Calculated properties

With PBEsol, we obtain for Pt4CoCuAl6 (I4/mmm) a formation energy per atom of -0.8 eV per atom. With PET-OMat-S (machine-learned potential), we obtain for Mg4SnTe4Se (Cm) a formation energy per atom of -0.8 eV per atom. As measured, Zr2Al3 (orthorhombic Zr2Al3 type (oF40), Fdd2) has a formation enthalpy of -298 kJ/mol (298 K, solution calorimetry in liquid Al). With HSE06, we obtain for Zr2Al3 (P4/m) (remark: doubtful: it includes the strain energy of another functional's geometry) a formation energy per atom of -0.5 eV per atom. Calculations on MgAlFe2Ni4C2 (I4/mmm) with LDA (remark: doubtful: it includes the strain energy of another functional's geometry) yield a formation energy per atom of -0.2 eV per atom. With MACE-MPA-0+D3(BJ) (machine-learned potential), we obtain for Pb3Sc4O9 (R-3m) a formation energy per atom of -2.7 eV per atom. With TM, we obtain for CaGe2P2 (R-3m) (remark: doubtful: it includes the strain energy of another functional's geometry) a formation energy per atom of -0.5 eV per atom. With r2SCAN, we obtain for Ti3TaC2N2 (R-3m) a formation energy per atom of -1.4 eV per atom. Calculations on SrCaCo4N4 (I422) with HSE06 yield a formation energy per atom of 0.0 eV per atom. Calculations on Ta3Mo3C4 (P4mm) with r2SCAN yield a formation energy per atom of -0.4 eV per atom. Calculations on LiCaCoH6 (F-43m) with MACE-MPA-0+D3(BJ) (machine-learned potential) yield a formation energy per atom of -0.5 eV per atom. With PBEsol, we obtain for Ag2HgSnSe4 (Pmn21) a formation energy per atom of -0.2 eV per atom. With PBEsol+SOC, we obtain for Mg4Pt4Zn3In (P-43m) (remark: doubtful: it includes the strain energy of another functional's geometry) a formation energy per atom of -0.4 eV per atom. Calculations on CoNi7 (Fm-3m) with r2SCAN (remark: doubtful: it includes the strain energy of another functional's geometry) yield a formation energy per atom of 0.0 eV per atom. Calculations on Hf2Ta4SiGe3 (Amm2) with MS2 (remark: doubtful: it includes the strain energy of another functional's geometry) yield a formation energy per atom of -0.5 eV per atom. With HSE06, we obtain for Rb4O8I3Cl (Imm2) (remark: doubtful: two programs disagree under PBEsol) a formation energy per atom of -0.8 eV per atom. With r2SCAN, we obtain for Ti4CrAlC2 (P-6m2) a formation energy per atom of -0.6 eV per atom.